Simulation summary

kotulskite (PdTe) (P63/mmc), +0.75% biaxial strain in the (0001) plane | MACE-MPA-0 (machine-learned potential) | volume per atom: 22.5 Å3/atom; vs lab value: unstrained PdTe (P63/mmc): volume 21.17 Å³/atom (diffraction)
zinc-blende beryllium sulfide, -3% axial strain in the [111] direction | GGA-PBEsol (remark: without LO-TO splitting) | highest Γ-point phonon frequency: 611 1/cm